First-principles data

crystal & space group & system & theory & remark & result & measured \\
\hline
TlMnO3 & P6_3cm & - & DFT (r2SCAN) & - & highest spin magnetic moment among all atomic sites 3.780 Bohr magnetons & - \\
CoSbO4 & I-4m2 & +0.8% equibiaxial strain in (100) & DFT (LDA) & - & density of states within about 0.2 eV of the Fermi energy 0.425 states/eV per atom; spin polarisation near the Fermi level -54.95 % & - \\
cubic perovskite PbSnO3 & Pm-3m & - & DFT (r2SCAN) & - & ΔHf -1.55 eV atom⁻¹ & - \\
TiVC2 & R-3m & -3% biaxial strain in the (11-20) plane, other dimensions held & DFT-PBE & - & mean distance to the closest neighbouring atom 2.044 Å; shortest C–X distance (X in the first shell) 2.031 Å; d_max from C to its first coordination shell 2.113 Å & - \\
MgZnSe2 & P3m1 & P3m1 order with 12% unlike pairs & DFT (LDA) & doubtful: it includes the strain energy of another functional's geometry & energy measured from that of the P3m1 ordering with an unlike-pair fraction of 25% -1.999 meV atom⁻¹ & - \\
WMoTe4 & - & sheet, +0.8% biaxial strain in its plane & Stillinger-Weber (force field) & without LO-TO splitting & maximum zone-center phonon frequency (no LO-TO splitting) 315 cm-1 & - \\
SrFeCO2 & P4/mmm & +1.5% [001] uniaxial strain & DFT-PBE & - & mean lateral strain ε_lat -0.303 % & - \\
MgZnO2 & Pmc21 & - & DFT-PBE & - & atomic volume 12.3 Å³ per atom & - \\
Lu2VCrO6 & P4/mmm & using the La2VCrO6 cell parameters & DFT-PBE & - & mean distance to the closest neighbouring atom 2.101 Å; mean Lu-site bond distance (CN = 12) 2.763 Å & - \\
Y2MoN2O2 & P-6m2 & at p = 2.5 GPa & hybrid DFT (HSE06) & - & highest spin magnetic moment among all atomic sites 0.827 Bohr magnetons & - \\
SnGeSi10 & Cm & +2.4% biaxial strain in the (001) plane & GFN1-xTB (tight binding) & - & strain energy 12.65 meV atom⁻¹; mean in-plane normal stress in the tension-positive convention 3.560 GPa & - \\
H2PbFe2As2O10 & C2/m & FM state & DFT (LDA) & doubtful: it includes the strain energy of another functional's geometry & ΔHf -1.33 eV atom⁻¹ & - \\
MgO & Fm-3m & - & DFT-PBE & - & C44 143.3 GPa & C44 = 148 GPa (periclase, single crystal, 298 K) \\
BaScSiH & P-6m2 & - & DFT-PBEsol & - & ΔHf -0.47 eV atom⁻¹ & - \\
LuIn3 & Pm-3m & -3.6% equibiaxial strain in (001) & DFT-PBEsol & doubtful & mean Fermi speed 6.684 10⁵ m/s & - \\
ordered InTe0.5Se0.5 & R3m & at p = 8 GPa & PBE+D3(BJ) & - & me* 0.25 m_0 & - \\
ordered Tl3Si0.5Ge0.5F7 & Cmmm & at p = 6 GPa & SevenNet-0 (machine-learned potential) & - & atomic volume 15.3 Å³ per atom & - \\
Ta3Mo3C4 & P3m1 & -0.8% equibiaxial strain in (0001) & PET-OMat-S (machine-learned potential) & - & atomic volume 12.2 Å³ per atom & - \\
Hg3Ga & P6_3/mmc & - & DFT (LDA) & - & density of states within about 0.2 eV of the Fermi energy 0.298 states/eV per atom & - \\
MgZn2O3 & Cm & +2.4% equibiaxial strain in (100) & TPSS & - & calculated lowest direct bandgap 1.518 eV & MgZn2O3 (alloy, P63mc): band gap = 3.99 eV (film, optical transmission) \\
ZrPdNi2Si4 & Pm & +4.5% equibiaxial strain in (001) & DFT (r2SCAN) & - & density of states within about 0.4 eV of the Fermi energy 0.415 states/eV per atom; strain energy 21.02 meV atom⁻¹; mean in-plane normal stress in the tension-positive convention 4.550 GPa & - \\
MgSc2S4 thiospinel & - & relaxed from Fd-3m & DFT-PBEsol & - & static εr 15.7 & - \\
MnGeO4 & Cmmm & - & PBEsol+U & - & magnetization M 0.00 Bohr magnetons per atom & - \\
Na4CuTl3 & P-4m2 & - & DFT-PBE & - & density of states within about 0.2 eV of the Fermi energy 0.393 states/eV per atom & - \\
MnFe3Pt4 & I4/mmm & - & DFT-PBE & not the ground state & atomic volume 14.2 Å³ per atom & - \\
wurtzite BN & - & -2.25% equibiaxial strain in (0001) & PW91 & - & atomic volume 5.8 Å³ per atom & unstrained BN (F-43m): volume = 5.91 Å³/atom (diffraction) \\
HfO2 & Pca21 & -3.6% biaxial strain in the (001) plane & DFT (r2SCAN) & - & calculated E_gap 4.81 eV & unstrained HfO2 (monoclinic, P21/c): band gap = 5.7 eV \\
vacancy-ordered double perovskite Cs2TeI6 & - & - & DFT-PBEsol & - & lowest q = 0 optical phonon frequency ν_opt (minus sign if imaginary) 12.63 cm-1; average ε∞ 5.939; n∞ (orientational average) 2.437; refractive index difference ne − no 0.000 & - \\
Pb2Se2VO8Cl & P21 & - & DFT (LDA) & - & atomic volume 14.8 Å³ per atom & volume = 15.75 Å³/atom (293 K, diffraction) \\
CsCl-type SiRu & - & -1.6% equibiaxial strain in (001) & DFT-PBEsol & - & crystal density 8.910 g/cm^3; mean distance to the closest neighbouring atom 2.501 Å; shortest Ru–X distance (X in the first shell) 2.501 Å; d_max from Ru to its first coordination shell 2.501 Å; lattice strain Δd/d0 of the (001) planes 0.971 % & unstrained SiRu (β, B2, Pm-3m): density = 8.5 g/cm³ \\
WReS3Te & P3m1 & - & PBE+D3(BJ) & - & atomic volume 19.2 Å³ per atom & - \\
ordered Hf0.75Zr0.25S2 & P-42m & - & DFT-PBEsol & - & ΔHf -1.39 eV atom⁻¹ & - \\